Simulation summary

D022 Al3V [I4/mmm, tetragonal] (-1.6% uniaxial strain along [100]) was studied in MACE-MPA-0 (machine-learned potential) (remark: without LO-TO splitting), where its highest-frequency Γ mode without LO–TO splitting equals 335 cm⁻¹.
Within DFT-PBEsol, the indium gallium aluminum arsenide InGaAlAs3 [Cm, monoclinic] (remark: without LO-TO splitting) is found to have a highest-frequency Γ mode without LO–TO splitting of 347 cm⁻¹.
CdKRbSe4Zn2 [Cm, monoclinic] was studied in DFT-PBEsol (remark: without LO-TO splitting), where its highest-frequency Γ mode without LO–TO splitting equals 230 cm⁻¹.
VCoGe [F-43m] was studied in optB86b-vdW (remark: without LO-TO splitting), where its highest-frequency Γ mode without LO–TO splitting equals 293 cm⁻¹.
rock-salt CdO (+2.4% biaxial strain in the (001) plane) was studied in BLYP (remark: without LO-TO splitting), where its highest-frequency Γ mode without LO–TO splitting equals 285 cm⁻¹. Experiment gives unstrained CdO (rocksalt, Fm-3m) a highest zone-centre phonon of 262 cm⁻¹ (infrared measurements).
intermetallic Sr2CaAg3 [P4/mmm, tetragonal] was studied in SevenNet-0 (machine-learned potential) (remark: without LO-TO splitting), where its highest-frequency Γ mode without LO–TO splitting equals 146 cm⁻¹.
Within MACE-MPA-0 (machine-learned potential), MgS3Te2Zn4 [R3m, rhombohedral] (remark: without LO-TO splitting) is found to have a highest-frequency Γ mode without LO–TO splitting of 294 cm⁻¹.
La2AgSi3 [P-6m2] was studied in DFT-PBEsol (remark: without LO-TO splitting), where its highest-frequency Γ mode without LO–TO splitting equals 329 cm⁻¹.